With PBEsol, we obtain for hexagonal tantalum diboride a density of states within about 0.2 eV of the Fermi level of 0.322 states/eV per atom, a mean Fermi velocity of 8.893 10⁵ m/s, a Drude plasma energy (mean over directions) of 9.227 eV, a Drude plasma energy (in the basal plane) of 9.114 eV, a Drude plasma energy (along c) of 9.450 eV and a resistivity times mean free path, ρλ (mean over directions) of 5.703 10⁻¹⁶ Ω m². Calculations on B19 WIr (Pmma) with LDA yield a density of states within about 0.2 eV of the Fermi level of 0.609 states/eV per atom and a mean Fermi velocity of 5.902 10⁵ m/s. With r2SCAN, we obtain for cubic ScNi2Sn (Fm-3m) (using the ScNi2Ga cell parameters) a density of states within about 0.2 eV of the Fermi level of 0.534 states/eV per atom, a mean Fermi velocity of 4.052 10⁵ m/s and a largest spin moment on one atom of 0.000 μB. Calculations on WMoIrPt (Pmm2) with LDA yield a density of states within about 0.2 eV of the Fermi level of 0.510 states/eV per atom and a mean Fermi velocity of 5.305 10⁵ m/s. Calculations on rhombohedral InBNAs (R3m) with LDA yield a density of states within about 0.2 eV of the Fermi level of 0.037 states/eV per atom. Calculations on tetragonal In2BAs3 (I-4m2) (using the Ga2BAs3 cell parameters) with PBEsol (remark: doubtful) yield a density of states within about 0.2 eV of the Fermi level of 0.071 states/eV per atom. With LDA, we obtain for hexagonal TiO (titanium monoxide) (P6_3/mmc) a density of states within about 0.2 eV of the Fermi level of 0.406 states/eV per atom and a mean Fermi velocity of 3.600 10⁵ m/s. With PBE, we obtain for Ti2TaRu3 (P4/mmm) (remark: doubtful) a density of states within about 0.2 eV of the Fermi level of 0.566 states/eV per atom. Experimentally, unstrained K (bcc, Im-3m) has a plasma energy of 3.72 eV (optical). With PBEsol, we obtain for body-centered cubic potassium (uniaxially strained by +2% along [110]) a density of states within about 0.2 eV of the Fermi level of 0.733 states/eV per atom, a mean Fermi velocity of 8.361 10⁵ m/s, a Drude plasma energy (mean over directions) of 4.235 eV, a resistivity times mean free path, ρλ (mean over directions) of 21.72 10⁻¹⁶ Ω m², an energy relative to the unstrained cell of -0.717 meV/atom and a uniaxial stress, positive in tension of -0.005 GPa. Calculations on AuCu3-type YIn3 (Pm-3m) (at 8 gigapascals) with PW91 yield a density of states within about 0.2 eV of the Fermi level of 0.435 states/eV per atom. With r2SCAN, we obtain for SnGe (F-43m) (+1.6% biaxial strain in the (001) plane, other dimensions held) a density of states within about 0.2 eV of the Fermi level of 0.022 states/eV per atom, an energy relative to the unstrained cell of 5.078 meV/atom and a mean in-plane stress, positive in tension of 1.842 GPa. Calculations on tetragonal PtCu2 (I4/mmm) with PBE yield a density of states within about 0.2 eV of the Fermi level of 0.369 states/eV per atom and a mean Fermi velocity of 7.875 10⁵ m/s. Calculations on NiAs-type SnCu with r2SCAN yield a density of states within about 0.2 eV of the Fermi level of 0.299 states/eV per atom, a mean Fermi velocity of 11.73 10⁵ m/s, a Drude plasma energy (mean over directions) of 8.306 eV, a Drude plasma energy (in the basal plane) of 8.609 eV, a Drude plasma energy (along c) of 7.665 eV and a resistivity times mean free path, ρλ (mean over directions) of 9.077 10⁻¹⁶ Ω m². Calculations on tetragonal NaZnGe (P4/nmm) (using the NaAlGe cell parameters) with r2SCAN yield a density of states within about 0.2 eV of the Fermi level of 0.379 states/eV per atom, a Drude plasma energy (mean over directions) of 4.761 eV, a Drude plasma energy (in the basal plane) of 5.484 eV, a Drude plasma energy (along c) of 2.804 eV, a resistivity times mean free path, ρλ (mean over directions) of 16.28 10⁻¹⁶ Ω m² and a resistivity times mean free path, ρλ (in the basal plane) of 12.91 10⁻¹⁶ Ω m². Calculations on cubic YC6 (Pm-3m) (using the YB6 cell parameters) with PBEsol yield a density of states within about 0.2 eV of the Fermi level of 0.303 states/eV per atom. Experiment gives unstrained Ti (P63/mmc) a plasma energy of 2.52 eV (Drude fit by eye to infrared optical constants). Calculations on alpha-Ti (P63/mmc) (-0.8% biaxial strain in the (0001) plane) with PBEsol yield a density of states within about 0.2 eV of the Fermi level of 1.058 states/eV per atom, a mean Fermi velocity of 2.595 10⁵ m/s, a Drude plasma energy (mean over directions) of 3.916 eV, a Drude plasma energy (in the basal plane) of 3.845 eV, a Drude plasma energy (along c) of 4.054 eV and a resistivity times mean free path, ρλ (mean over directions) of 11.43 10⁻¹⁶ Ω m². Calculations on cubic ScZn (Fd-3m) with r2SCAN yield a density of states within about 0.2 eV of the Fermi level of 1.447 states/eV per atom, a mean Fermi velocity of 2.076 10⁵ m/s, a Drude plasma energy (mean over directions) of 3.568 eV and a resistivity times mean free path, ρλ (mean over directions) of 11.78 10⁻¹⁶ Ω m². Calculations on Ti3WAl2C2 (P3m1) with r2SCAN yield a density of states within about 0.2 eV of the Fermi level of 0.349 states/eV per atom, a shear modulus (Hill average) of 130.3 GPa, a Young's modulus (Hill average) of 310.2 GPa, an elastic constant C11 of 340.9 GPa, an elastic constant C12 of 77.58 GPa and an elastic constant C13 of 88.02 GPa. Calculations on tetragonal AuInBi (P4/nmm) with r2SCAN (remark: doubtful) yield a density of states within about 0.2 eV of the Fermi level of 0.389 states/eV per atom. With AM05, we obtain for hcp yttrium (at 3 gigapascals) a density of states within about 0.2 eV of the Fermi level of 1.881 states/eV per atom and a mean Fermi velocity of 2.688 10⁵ m/s. With optB88-vdW, we obtain for OsS2 (P42/mnm) a density of states within about 0.2 eV of the Fermi level of 0.283 states/eV per atom. With PBEsol, we obtain for cubic PtCu3 (Pm-3m) ((111) plane strained biaxially by +1.5%) a density of states within about 0.2 eV of the Fermi level of 0.461 states/eV per atom, a mean Fermi velocity of 5.296 10⁵ m/s, a Drude plasma energy (mean over directions) of 6.556 eV, a Drude plasma energy (in the basal plane) of 6.372 eV, a Drude plasma energy (along c) of 6.909 eV and a resistivity times mean free path, ρλ (mean over directions) of 9.082 10⁻¹⁶ Ω m². With MS2, we obtain for tetragonal IrSe2 (iridium diselenide) (P4_2/mnm) a density of states within about 0.2 eV of the Fermi level of 1.136 states/eV per atom. With WC, we obtain for trigonal TiWC (P3m1) a density of states within about 0.2 eV of the Fermi level of 0.343 states/eV per atom and a mean Fermi velocity of 2.193 10⁵ m/s.